Computed values

formula  symmetry  case  experimental value  theory  remark  result
hexagonal IrAl₆Si₂  P6̄2m  -  -  DFT-LDA  doubtful: it includes the strain energy of another functional's geometry  enthalpy of formation -0.30 eV per atom
monoclinic LaLuCu₂O₅  Cm  -  -  DFT (PBEsol)  -  V/N 12.7 Å³ per atom
trigonal Ca₃PtGa₃Sn₂  P31m  Bi incorporated on the Sn sublattice (Bi(Sn)), 1 in 6  -  HSE06 hybrid DFT  -  energy of substitution -0.42 eV
monoclinic BaAu₄As₂(100) surface  C2/m  12.0 Å film  -  r²SCAN+D3(BJ)-ATM+SOC  -  WF 3.99 eV
monoclinic Hg₆SeTe₅  P2  neutral Te-on-Hg antisite defect (Te(Hg)) (site 2 of 4), 24-atom cell, from the pure elements  -  WC  doubtful: it includes the strain energy of another functional's geometry  ΔEf 1.07 eV
CoIn6Bi2  P-62m  (10-10) surface, 6.9 Å film  -  r2SCAN meta-GGA  doubtful  average DOS within approximately ±0.2 eV of the Fermi level 0.611 states/eV per atom
tetragonal CrFePt₆  P4/mmm  -  -  MS-PBEl  doubtful: it includes the strain energy of another functional's geometry  enthalpy of formation -0.30 eV per atom
trigonal MgZn₅Se₄Te₂  P31m  -  -  PET-OMAD-S (machine-learned potential)  without LO-TO splitting  highest Γ-point phonon frequency 264 cm⁻¹
tetragonal IrIn₈O₈  I4/mmm  neutral O vacancy defect (v(O)), 34-atom cell  -  r2SCAN meta-GGA  -  mean outward displacement of first-shell atoms from the defect site 0.172 Å; greatest distance moved by any host atom 0.228 Å
rhombohedral CaTaAs₂  R3̄m  -  -  HSE06 hybrid DFT  -  average DOS within approximately ±0.4 eV of the Fermi level 0.381 states/eV per atom
TaWO₄  -  (100) film, about 8 Å thick ({001} on the underlying tetragonal axes), with Ru for the outermost Ta  -  r2SCAN meta-GGA  -  net magnetization 0.00 μ_B/atom
RuPtP  F-43m  (110) surface, 3.9 Å film  -  DFT (PBEsol)  -  average DOS within approximately ±0.2 eV of the Fermi level 1.329 states/eV per atom
CsHgBiF6  P312  neutral F vacancy, 27-atom cell, from the pure elements  -  r2SCAN meta-GGA  -  ΔEf 3.55 eV
BaInSnH  P3m1  -  -  MACE-MPA-0 (machine-learned potential)  -  V/N 26.6 Å³ per atom
orthorhombic Sr₃Pd₃Ga₂Sn  Amm2  -  -  PET-OMAD-S (machine-learned potential)  -  isotropic shear modulus μ (Hill approximation) 23.79 GPa; VRH Young's modulus 63.26 GPa; frequency of the highest optical mode at Γ in the computed cell 169.3 cm⁻¹; SrPdGa–SrPdSn mixing energy (P6̄2m endmembers as reference) 7.215 meV atom⁻¹; Voigt-Reuss-Hill Poisson ratio ν_VRH 0.330; longitudinal wave speed cL in a polycrystal 3.660 km/s
rhombohedral SnSb₂Te₄  R3̄m  -  -  r2SCAN meta-GGA  -  calculated largest energy gap near the Fermi level 0.388 eV; calculated electronic gap between occupied and empty levels 0.388 eV
Mg10Zn3Ga3  P-62m  -  -  r²SCAN+rVV10  -  average DOS within approximately ±0.4 eV of the Fermi level 0.339 states/eV per atom
TaNb3Co6Cu2  Cm  -  -  DFT (PBEsol)  -  average DOS within approximately ±0.4 eV of the Fermi level 1.284 states/eV per atom
rhombohedral Co₄PtNi₂  R3m  -  -  MACE-MPA-0 (machine-learned potential)  -  lowest zone-centre optic mode frequency (negative when imaginary) 54.36 cm⁻¹
monoclinic ZrO2  P21/c  Mn substituting for Zr, 1 in 8  undoped ZrO2 (P21/c): band gap = 5.5 eV  HISS  -  calculated largest energy gap near the Fermi level 3.950 eV; calculated electronic gap between occupied and empty levels 3.950 eV; net spin magnetization integrated over the cell 3 μB; maximum local spin moment 2.825 μB
AgAlSe2  P42/m  (101) surface, 12.9 Å film  -  HSEsol  -  IP 6.56 eV
Mn3Ge  P63/mmc  (0001) surface, 8.2 Å film  bulk Mn3Ge (phase not stated): band gap = 0 eV (a metal, no gap)  r2SCAN meta-GGA  -  calculated VBM–CBM gap 0.00 eV
tetragonal Mg₂CuInS₄  I4̄2m  Mn incorporated on the Cu sublattice (Mn(Cu)), 1 in 4  -  PBEsol+SOC  doubtful: the moment doesn't fit the electron count, so bands are partly filled on this k-mesh  net spin magnetization integrated over the cell 4.386 μB; maximum local spin moment 3.963 μB; maximum absolute m_orb over all atomic sites 0.006 μB
Mg4Pd6SnPb  C2/m  -  -  PET-OMAD-S (machine-learned potential)  -  enthalpy of formation -0.62 eV per atom